{"formula": "Zr3CN2", "sg": "P-3m1", "case": "neutral N vacancy, 24-atom cell, from the pure elements", "xc": "r²SCAN+rVV10", "remark": "doubtful: it includes the strain energy of another functional's geometry", "formation energy [eV]": 3.88}
{"formula": "Al₃In₃WO₁₂", "sg": "#146", "xc": "DFT-PBE", "electron effective mass [electron masses]": 0.34}
{"formula": "ZrSi₄GeN₈", "sg": "#82", "xc": "DFT-PBEsol", "remark": "doubtful: it includes the strain energy of another functional's geometry", "formation energy [eV per atom]": -0.98}
{"formula": "stishovite (SiO₂)", "case": "(100) slab, 6.3 Å film", "measured": "SiO2 (phase not stated): electron affinity = 0.9 eV", "xc": "HSE06@PBE", "electron affinity [eV]": 3.62}
{"formula": "B1 LaTe", "xc": "DFT (r2SCAN)", "density of states within about 0.2 eV of the Fermi level [states/eV per atom]": 0.675, "mean Fermi velocity [10⁵ m/s]": 6.707}
{"formula": "NbMoSe4", "sg": "Pmma", "case": "sheet, 4 layers", "xc": "DFT (LDA)", "remark": "doubtful: the cell may not be fully relaxed", "density of states within about 0.2 eV of the Fermi level [states/eV per atom]": 0.642}
{"formula": "CoPdSi₂(001)", "sg": "#4", "case": "13.8 Å film", "xc": "DFT (r2SCAN)", "density of states within about 0.2 eV of the Fermi level [states/eV per atom]": 0.427}
{"formula": "ordered NiSn₀.₁₂₅Ge₀.₁₂₅Si₀.₇₅", "sg": "#38", "xc": "GFN1-xTB (tight binding)", "remark": "doubtful: it relaxed to a cell whose proportions differ from the given one's by over 8%", "volume [Å³ per atom]": 13.2}
{"formula": "CsSnICl2", "sg": "P4/mmm", "xc": "WC", "remark": "doubtful: it includes the strain energy of another functional's geometry", "energy of mixing from CsSnI3 and CsSnCl3 in the Pm-3m structure [meV/atom]": 15.40}
{"formula": "La3Sn", "sg": "Pm-3m", "measured": "a = 5.125 Å (diffraction)", "xc": "DFT-PBE", "lattice constant a [Å]": 5.050, "density [g/cm³]": 6.905, "mean distance to the nearest neighbour [Å]": 3.571, "shortest distance between two atoms [Å]": 3.571}
{"formula": "ordered WGe₀.₂₅Si₁.₇₅", "sg": "#38", "case": "neutral v(Si) defect (site 5 of 5), 24-atom cell, from the pure elements", "xc": "DFT (r2SCAN)", "formation energy [eV]": 2.74}
{"formula": "BaFe₂Al₉", "sg": "#191", "case": "neutral v(Fe) defect, 24-atom cell", "xc": "DFT-PBEsol", "density of states within about 0.4 eV of the Fermi level [states/eV per atom]": 0.427}
{"formula": "C11b WSi₂(001)", "case": "15.6 Å film", "xc": "PET-OMAD-S (machine-learned potential)", "surface energy [J/m²]": 2.47}
{"formula": "Zn2SSe", "sg": "R3m", "case": "neutral Zn vacancy (next to 4 S), 32-atom cell", "xc": "DFT (LDA)", "remark": "doubtful: the moment doesn't fit the electron count, so bands are partly filled on this k-mesh", "net spin moment of the cell [μB]": 0.934, "largest spin moment on one atom [μB]": 0.170}
{"formula": "Heusler VCo₂Al(110)", "case": "8.0 Å film", "xc": "WC", "remark": "doubtful: it includes the strain energy of another functional's geometry", "surface energy [J/m²]": 2.51}
{"formula": "CsTlSnF₆", "sg": "#156", "case": "neutral Oᵢ defect, 27-atom cell", "xc": "HSE06@PBE", "remark": "doubtful", "calculated widest gap near the Fermi level [eV]": 3.171}
{"formula": "thenardite (Na₂SO₄)", "case": "(010) slab, 4.9 Å film", "xc": "DFT-PBEsol", "electron affinity [eV]": 1.82}
{"formula": "Bi4Sb2Te9", "sg": "P-1", "case": "Sc substituting for Sb, 1 in 4", "xc": "PET-MAD-S 1.6 (machine-learned potential)", "remark": "doubtful: it includes the strain energy of another functional's geometry", "substitution energy [eV]": -3.08}
{"formula": "Zr₂TiSnN₄Cl₄", "sg": "#42", "xc": "PBE+rVV10L", "remark": "doubtful", "hole mass (harmonic mean over directions) [m_e]": 0.602}
{"formula": "ordered Zr₀.₅Ti₀.₅Se₂", "sg": "#10", "case": "two-dimensional crystal, 1 layer", "xc": "DFT (LDA)", "cleavage energy [J/m²]": 0.27}
{"formula": "BaPtSi₃", "sg": "#107", "case": "neutral v(Pt) defect, 25-atom cell, from the pure elements", "xc": "optB88-vdW", "remark": "doubtful: it includes the strain energy of another functional's geometry", "formation energy [eV]": 3.25}
{"formula": "AlPS₄", "sg": "#82", "case": "Ge(P) defect, 12.5% Ge", "xc": "DFT (r2SCAN)", "net spin moment of the cell [μB]": 0.998, "largest spin moment on one atom [μB]": 0.095}
{"formula": "Sr2CuO4", "sg": "I4/mmm", "xc": "DFT (LDA)", "formation energy [eV per atom]": -2.18}
{"formula": "Heusler compound CrRu₂Si(110)", "case": "8.3 Å film", "xc": "DFT-PBEsol", "remark": "not the ground state", "work function [eV]": 4.79}